PBE run on PdNiGe2 (Pmn21, no. 31), +1% [001] uniaxial strain finished: longest Ni bond length in the first coordination shell = 2.942 angstrom, average Poisson strain = -0.351 %
PBE run on B2NAs (P-4m2, no. 115), -0.5% [001] uniaxial strain finished: mean atomic volume = 10 Å³/atom
PET-OMat-S (machine-learned potential) run on YCd4PO4 (P4/mmm, no. 123) finished: mean atomic volume = 17 Å³/atom
r2SCAN run on tetragonal PbTiO3 (P4mm, no. 99), at p = 4 GPa finished: cell parameter a = 3.891 angstrom, c-axis length = 4.047 angstrom, ρ = 8.215 g/cm^3, mean distance to the closest neighbouring atom = 2.013 angstrom, minimum distance from O to its nearest neighbors = 1.800 angstrom, longest O bond length in the first coordination shell = 1.964 angstrom [measured: PbTiO3 (P4mm) at ambient pressure: density 7.9 g/cm³ (single crystal); PbTiO3 (P4mm) at ambient pressure: a = 3.895, c = 4.171 Å (90 K, diffraction)]